First-principles data

Task: estimate the DFT (PBEsol) result for K2PtBr4 [P4/mmm] (+1% biaxial strain in the (001) plane).
Answer: lowest optical phonon at the zone centre (negative if imaginary) 46.13 cm⁻¹

Q: What does DFT (PBEsol) give for trigonal Hf₂TiN₃ [P3̄m1, trigonal] (using the Hf₂ZrN₃ cell parameters)?
A: The calculated band gap is 0.00 eV.

Task: estimate the SCC-DFTB (tight binding) result for fcc Ag (under 4.5 GPa pressure).
Answer: volume 18.5 Å³/atom
Experiment gives Ag (Fm-3m) at ambient pressure a volume of 16.87 Å³/atom (diffraction).

Task: estimate the DFT (PBEsol) result for B2 AuY [Pm-3m].
Answer: volume 22.4 Å³/atom
As measured, AuY (Pm-3m) has a volume of 22.54 Å³/atom (diffraction).